With r²SCAN, we obtain for ordered PbSe0.6Te0.4 in C2/m (pressure: 1.5 GPa) a volume of 30.6 A^3/atom.

In experiments on CrB2 (P6/mmm), the ordered moment is 0.5 μB (hexagonal C32 (AlB2-type), single crystal, for Cr, neutron scattering). With OFR2, we obtain for AlB2-type CrB2 in P6/mmm a density of states N(E) averaged over approximately E_F ± 0.2 eV of 0.601 states/eV per atom, an average electron speed at the Fermi level of 3.099 10⁵ m/s, a degree of spin polarisation around E_F of 54.19 % and a maximum local spin moment of 1.788 μB.

With r²SCAN, we obtain for Mo2Ru2Si3Ge in P4mm a density of states N(E) averaged over approximately E_F ± 0.2 eV of 0.604 states/eV per atom.

In the lab, unstrained Ag3P11 (Cm) shows a volume of 20.31 Å³/atom (diffraction). Calculations on Ag3P11 in Cm (-4.5% (001) biaxial strain) with r²SCAN yield a volume of 19.4 A^3/atom.

Calculations on NbSiC2 in R3m with r²SCAN-L yield a volume of 12.3 A^3/atom.

With MACE-MPA-0 (machine-learned potential), we obtain for Zr7Sc in Immm a K_0 of 81 GPa.

Calculations on Ga4Al3P4As3 in Imm2 with r²SCAN yield a lattice parameter a of 3.930 Å, a length of lattice vector b of 3.930 Å, a cell length c of 38.80 Å, a ρ of 3.926 g/cm³ and a mean nearest-neighbour (NN) spacing of 2.397 Å.

With MACE-MPA-0 (machine-learned potential), we obtain for Zn3MgSe2Te2 in Cmmm a minimum optical phonon frequency ω_min at the Γ point (imaginary modes negative) of -81.60 cm^-1.

With LDA, we obtain for MgGaScO4 in R3m a volume of 11.0 A^3/atom.

With GGA-PBEsol, we obtain for CuNi6Ge in P-6m2 (uniaxial strain ε = +3% along [1-100]) a density of states N(E) averaged over approximately E_F ± 0.2 eV of 1.263 states/eV per atom, a degree of spin polarisation around E_F of -42.68 %, a maximum local spin moment of 0.257 μB, a strain energy of 5.794 meV/atom and a tension-positive uniaxial stress of 5.721 GPa.

Calculations on SnTiO3 in Amm2 with MACE-MPA-0 (machine-learned potential) yield an E_form of -2.43 eV/atom.

With PET-OMAD-S (machine-learned potential), we obtain for SnMg2Rh2 in P-3m1 a minimum optical phonon frequency ω_min at the Γ point (imaginary modes negative) of 105.6 cm^-1.

With GGA-PBEsol, we obtain for Rb2CaH4 in I4/mmm a m_e* of 0.75 m_0.

With HSE, we obtain for Al3Cd4CuBa2 in P-4m2 (remark: doubtful: it includes the strain energy of another functional's geometry) an E_form of -0.18 eV/atom.

Calculations on ZnCdHg3S2Te3 in Pm (-1% biaxial strain in the (001) plane) with GGA-PBEsol yield a volume of 28.9 A^3/atom.

With r²SCAN, we obtain for Si2CGe in Cm a theoretical E_gap of 0.00 eV.

As measured, Ni (Fm-3m) has a saturation moment per atom of 0.606 μB (at absolute zero). With GGA-PBEsol, we obtain for nickel in Fm-3m a magnetization M of 0.61 μB/atom.

With r²SCAN, we obtain for ZrVMoGa4 in I-4m2 a lattice parameter a of 6.473 Å, a cell length c of 5.232 Å, a ρ of 7.833 g/cm³ and a mean nearest-neighbour (NN) spacing of 2.595 Å.

With r²SCAN+rVV10, we obtain for Ni2Se in Cmcm (uniaxial strain ε = -2% along [001]) a density of states N(E) averaged over approximately E_F ± 0.2 eV of 1.023 states/eV per atom, a strain energy of 1.868 meV/atom and a tension-positive uniaxial stress of -1.993 GPa.

Calculations on rutile tungsten(IV) oxide (-1% (100) biaxial strain) with OFR2 yield a theoretical E_gap of 0.00 eV.

Calculations on ordered AlAs0.2Sb0.8 in I-4 with GGA-PBEsol yield a minimum optical phonon frequency ω_min at the Γ point (imaginary modes negative) of 79.03 cm^-1, a ⟨ε_∞⟩ of 11.68 and a directionally averaged long-wavelength refractive index of 3.417.

With rev-vdW-DF2, we obtain for silver antimony disulfide in Pnma a lowest photon energy hν with α ≥ 10 μm⁻¹ of 1.656 eV, an optical reflectance for 589 nm light of 44.67 %, a real part of the complex refractive index at 589 nm of 4.551, an extinction coefficient κ (λ = 589 nm) of 1.446, a real part of the complex refractive index at 193 nm of 1.528 and an extinction coefficient κ (λ = 193 nm) of 1.735.

With r²SCAN+rVV10, we obtain for Ni2Ru3Mo in Amm2 (uniaxially strained by +2% along [100], zero transverse strain) a density of states N(E) averaged over approximately E_F ± 0.2 eV of 1.024 states/eV per atom, a strain energy of 8.122 meV/atom and a tension-positive uniaxial stress of 9.991 GPa.

With r²SCAN, we obtain for ZrSi3C2Ge2 in Cm (pressure: 1.5 GPa) a density of states N(E) averaged over approximately E_F ± 0.2 eV of 0.121 states/eV per atom.

With rev-vdW-DF2, we obtain for Sb2SSeTe in C2/m (-1% (100) biaxial strain) a strain energy of 1.571 meV/atom and an average in-plane stress (tensile positive) of -0.879 GPa.

Calculations on MgPbF4 in Cmcm with MS-B86bl yield a m_e* of 0.75 m_0.

In experiments on ZrGe2 (Cmcm), the volume is 17.78 Å³/atom (diffraction). Calculations on zirconium digermanide in P6_222 with GGA-PBEsol yield a volume of 17.6 A^3/atom.

With rev-vdW-DF2, we obtain for Ag2S3 in Immm a density of states N(E) averaged over approximately E_F ± 0.2 eV of 0.447 states/eV per atom.

With r²SCAN, we obtain for Mo2CrTiN4 in P-3m1 an E_form of -0.81 eV/atom.

Calculations on ZrPt2Ga in P42/mmc with HSE yield a density of states N(E) averaged over approximately E_F ± 0.4 eV of 0.414 states/eV per atom.

With LDA, we obtain for AgRaSCl in P4/nmm a m_e* of 0.22 m_0.

With HISS+SOC, we obtain for W7Nb in P4/mmm a density of states N(E) averaged over approximately E_F ± 0.2 eV of 0.217 states/eV per atom.